* Al2B3Sb5 (space group C2): MACE-MPA-0 (machine-learned potential) Debye temperature (elastic) 288.7 K
* HfO6Sr2Zr (space group P4/m): DFT (PBEsol) Debye temperature (elastic) 537.5 K
* potassium metatitanate (K2TiO3) (space group Immm): DFT (PBEsol) Debye temperature (elastic) 520.5 K
* NaCl-type zirconium monoarsenide: PET-OMat-S (machine-learned potential) Debye temperature (elastic) 312.2 K
* ordered Ga0.5Al0.5Sb (space group R3m): DFT (PBE) Debye temperature (elastic) 263.8 K
* HfZn2Al (space group P4/mmm): DFT (PBEsol) Debye temperature (elastic) 386.1 K
* Cu2InO4Sc (space group P2/m): DFT (PBEsol) Debye temperature (elastic) 376.8 K
* tungsten phosphide (WP) (space group I41md): DFT (PBEsol) Debye temperature (elastic) 431.9 K [experiment: WP (Pnma): Debye temperature = 472 K (single crystal, calorimetric, low-temperature specific heat)]